Simulation summary

ordered HgSe0.5S0.5 in R3m by HSE06+D3 => calculated VBM–CBM gap 0.00 eV
ordered Mg0.25Hg0.25Cd0.5 in I4/mmm by r²SCAN => calculated VBM–CBM gap 0.00 eV
AgCuZnO4 in Imma by r²SCAN => calculated VBM–CBM gap 0.39 eV
Ba2TiSiO6 in Cm by HSE06 => calculated VBM–CBM gap 5.32 eV
PbWO4 in Cc by HSE06 => calculated VBM–CBM gap 3.44 eV [measured: PbWO4 (I41/a): band gap 4.7 eV (thermoluminescence and photocurrent)]
ordered Mg0.75Zn0.25O in I4/mmm by HSE06 => calculated VBM–CBM gap 4.40 eV
Cs2CaH4 in I4/mmm by r²SCAN => calculated VBM–CBM gap 3.45 eV
RbNa2Ag3As2 in R-3m by HSE06 => calculated VBM–CBM gap 1.03 eV
KHS in P2_1/m by HSE06 => calculated VBM–CBM gap 4.47 eV
Al2HfO5 in P2/m by HSE06 => calculated VBM–CBM gap 4.95 eV
layered perovskite Li2SrTa2O7 in I4/mmm by an optimally tuned hybrid with spin-orbit coupling => calculated VBM–CBM gap 4.35 eV [measured: band gap 3.9 eV (powder, diffuse reflectance)]
BaCaPCl in R3m by evGW0 => calculated VBM–CBM gap 2.76 eV
K2ZnGaH2 in R3m by r²SCAN => calculated VBM–CBM gap 0.00 eV
Rb3NbS4 in I-43m by HSE06 => calculated VBM–CBM gap 3.22 eV
Cs3NbF8 in I-42m by DD-r²SCANH with spin-orbit coupling => calculated VBM–CBM gap 9.19 eV
SbIF2 in Cm by HSE06 => calculated VBM–CBM gap 3.47 eV
KIBr4 in I4/mcm by DD-r²SCANH with spin-orbit coupling => calculated VBM–CBM gap 2.92 eV
TiP2S7 in Fdd2 by r²SCAN => calculated VBM–CBM gap 1.82 eV
Ra2ZrSe4 in I4/mmm by r²SCAN+rVV10 => calculated VBM–CBM gap 0.70 eV
KBeAs in Cmcm by HSE06 => calculated VBM–CBM gap 1.88 eV
Ga2SiAsSe2 in P3m1 by r²SCAN+rVV10 => calculated VBM–CBM gap 0.94 eV
SmNbO4 in P2_1/c by HSE06 (remark: 4f levels left out) => calculated VBM–CBM gap 4.79 eV [measured: SmNbO4 (monoclinic fergusonite, C2/c): band gap 4.95 eV (powder, UV-vis diffuse reflectance)]
AuIn in P6_3/mmc by r²SCAN => calculated VBM–CBM gap 0.00 eV [measured: AuIn (phase not stated): band gap 0 eV (a metal, no gap)]
GeSi2O6 in P4_2/mnm by HSE06 => calculated VBM–CBM gap 5.93 eV